Simulation summary

| crystal | symmetry | system | functional | result | experiment |
|---|---|---|---|---|---|
| LiF | #225 | at 20 GPa | MACE-MPA-0 (machine-learned potential) | volume per atom 7 A^3/atom | LiF (Fm-3m) at ambient pressure: volume = 8.17 Å³/atom (diffraction) |
| In2B2PSbAs2 | #5 | - | DFT (PBE) | ΔE_f 0.1 eV atom⁻¹ | - |
| TaBSn2 | #156 | - | DFT (PBEsol) | density of states N(E) averaged over approximately E_F ± 0.2 eV 0.273 states/eV per atom; average band velocity magnitude at E_F 3.198 10⁵ m/s | - |
| AuAg | #221 | - | LAK | computed E_gap 0.0 eV | - |